Mg3HgSe4 in Cmmm by PBE0 => calculated minimum direct band gap 1.010 eV
CaYZn in #8 by vdW-DF3-opt2 => N(E) within ~0.4 eV of E_F 0.959 states/eV per atom
HfPd₂Al in #194 by PBEsol => v_t (polycrystal) 2.388 km s⁻¹, Debye temperature from elastic constants 313.6 K; vs expt.: HfPd2Al (cubic Heusler, Fm-3m): Debye temperature 177 K (calorimetric, heat capacity)
MnVCo₆Ga₄ in #12 by GAM (remark: doubtful) => magnetization M 0.6 μ_B/atom
CaZn₂Al₂ in #139 by HSE06 => N(E) within ~0.2 eV of E_F 0.294 states/eV per atom
Se₂S in #5 by MACE-MPA-0+D3(BJ) (machine-learned potential) (remark: without LO-TO splitting) => top zone-centre optical mode 294 cm⁻¹
MoMnFeAl in #99, (100) in-plane biaxial strain of +2.4% by HSE06 => calculated bandgap energy 0.0 eV
Al2B3P4Sb in R3m by r2SCAN => V/N 16 A^3/atom